Simulation summary

formula & space group & case & observed & functional & remark & result \\
\hline
triclinic Cl$_{2}$GaI$_{2}$Y & #2 & (001) in-plane biaxial strain of -2% & - & HSE06 & - & calculated lowest direct bandgap 2.413 eV; orientationally averaged effective hole mass (harmonic average) 0.722 m₀ \\
triclinic C$_{10}$H$_{6}$F$_{6}$N$_{2}$O$_{2}$ & #2 & - & - & HSE06+D3(BJ) & - & calculated lowest direct bandgap 4.330 eV \\
monoclinic C$_{8}$H$_{6}$O$_{2}$ & #14 & - & - & DD-r2SCANH & - & calculated lowest direct bandgap 5.312 eV \\
tetragonal HfO$_{7}$SnSr$_{3}$ & #107 & - & - & evGW0@r2SCAN & - & calculated lowest direct bandgap 5.555 eV \\
Ba2N6BrCl & Pm & - & - & HSE12s & - & calculated lowest direct bandgap 5.626 eV \\
trigonal Al$_{3}$B$_{2}$InN$_{6}$ & #156 & external pressure of 10 GPa & - & HSE06@PBE & - & calculated lowest direct bandgap 2.260 eV \\
monoclinic AsCu$_{3}$S$_{3}$Se & #8 & (010) in-plane biaxial strain of -2.25% & - & HSE06 & doubtful & calculated lowest direct bandgap 0.729 eV \\
tetragonal CaCu$_{2}$GeSe$_{4}$ & #82 & - & - & HSE06 & - & calculated lowest direct bandgap 1.518 eV; median of the optical transition energies 5.607 eV \\
MoSiGe & P3212 & - & - & WC & doubtful: the gap is so narrow that the bands may be crossed or inverted & calculated lowest direct bandgap 0.378 eV \\
Ga4AlInN6 & Cmmm & -0.8% uniaxial strain along [001] & - & TASK & - & calculated lowest direct bandgap 2.668 eV \\
CsInZnSe2 & Cmme & - & - & HSEsol+SOC & - & calculated lowest direct bandgap 0.537 eV \\
orthorhombic C$_{2}$N$_{2}$S$_{3}$ & #62 & external pressure of 8 GPa & - & GW (G₀W₀@PBEsol) & - & calculated lowest direct bandgap 3.799 eV \\
tetragonal tungstic oxide & #130 & uniaxial [001] strain of +1.5%, laterally clamped & unstrained WO3 (P21/c): smallest direct gap 3.5 eV (direct optical gap, photoelectrochemical) & TPSSh & - & calculated lowest direct bandgap 1.774 eV; median of the optical transition energies 5.498 eV \\
orthorhombic C$_{2}$N$_{2}$Te$_{3}$ & #62 & external pressure of 2 GPa & - & rSCAN & - & calculated lowest direct bandgap 1.561 eV \\
monoclinic C$_{8}$H$_{20}$AuF$_{6}$N$_{4}$P & #12 & external pressure of 2 GPa & - & TPSSh & doubtful: the k-points may have missed a band edge, or a crossing of bands & calculated lowest direct bandgap 4.513 eV \\
monoclinic trilithium vanadate & #13 & uniaxial strain ∥ [010]: -2% & unstrained Li3VO4 (Pmn21): optical gap 3.87 eV (single crystal, UV-visible transmission edge) & sX-LDA & - & calculated lowest direct bandgap 3.903 eV \\
triclinic Cl$_{5}$LiSn$_{2}$ & #1 & (001) in-plane biaxial strain of +3% & - & r2SCAN & - & calculated lowest direct bandgap 2.783 eV \\
trigonal Mg$_{3}$Nb$_{6}$O$_{11}$ & #164 & (0001) in-plane biaxial strain of -0.75% & - & MGGAC & - & calculated lowest direct bandgap 1.086 eV \\
MgAg2F12 & P-4m2 & - & - & r2SCAN & - & calculated lowest direct bandgap 0.962 eV \\
CsCdIrCl6 & P312 & on the lattice of CsMgIrCl6 & - & HSE06 & - & calculated lowest direct bandgap 4.007 eV \\
C8H22N2O20 & P-1 & - & optical gap 4.01 eV & DSH & - & calculated lowest direct bandgap 7.882 eV \\
hexagonal MoSe$_{6}$W$_{2}$ & #187 & external pressure of 1 GPa & - & DD-RSH-CAM & - & calculated lowest direct bandgap 1.785 eV \\
tetragonal germanium(IV) selenide & #122 & (001) biaxial strain, ε$_{∥}$ = +2.4%, ε$_{⊥}$ = 0 & unstrained GeSe2 (P21/c): band gap 2.74 eV (at an unstated temperature) & evGW@r2SCAN & - & calculated lowest direct bandgap 3.554 eV \\
rhombohedral Cd$_{6}$MgS$_{7}$ & #160 & - & - & PBEsol & - & calculated lowest direct bandgap 1.216 eV \\
orthorhombic lead tetroxide & #55 & - & - & r2SCAN-L & - & calculated lowest direct bandgap 1.772 eV \\
tetragonal K$_{2}$MgS$_{4}$Sn & #111 & - & - & HSE06 & - & calculated lowest direct bandgap 2.643 eV; orientationally averaged effective hole mass (harmonic average) 1.721 m₀ \\
rhombohedral C$_{3}$H$_{12}$AlN & #160 & external pressure of 3 GPa & - & HSE06+D3 & - & calculated lowest direct bandgap 6.818 eV \\
trigonal silicon(IV) selenide & #164 & uniaxial strain ∥ [11-20]: -2% & - & HSE06+D3 & - & calculated lowest direct bandgap 1.903 eV; strain energy 4.589 meV per atom; longitudinal stress in uniaxial tension (+) or compression (−) -3.520 GPa \\
tetragonal Cd$_{2}$Pb$_{2}$S$_{5}$Sn & #107 & (110) in-plane biaxial strain of +1% & - & PBEsol & - & calculated lowest direct bandgap 0.601 eV \\
chalcopyrite copper gallium ditelluride & - & uniaxial [110] strain of +1%, laterally clamped & CuGaTe2 (I-42d): hole mass 0.65 m_e (powder, doped, 300 K, density-of-states mass from measured Seebeck and Hall data); unstrained CuGaTe2 (chalcopyrite, I-42d): band gap 1.23 eV & HSE06 & - & calculated lowest direct bandgap 1.276 eV; orientationally averaged effective hole mass (harmonic average) 0.216 m₀; strain energy 0.778 meV per atom; longitudinal stress in uniaxial tension (+) or compression (−) 0.898 GPa \\
triclinic AgHg$_{2}$S$_{2}$ScSe$_{2}$ & #1 & - & - & HSE06 & - & calculated lowest direct bandgap 1.715 eV \\
ZnTe & R3m & - & ZnTe (F-43m): band gap 2.3 eV (bulk) & r2SCAN & - & calculated lowest direct bandgap 1.812 eV \\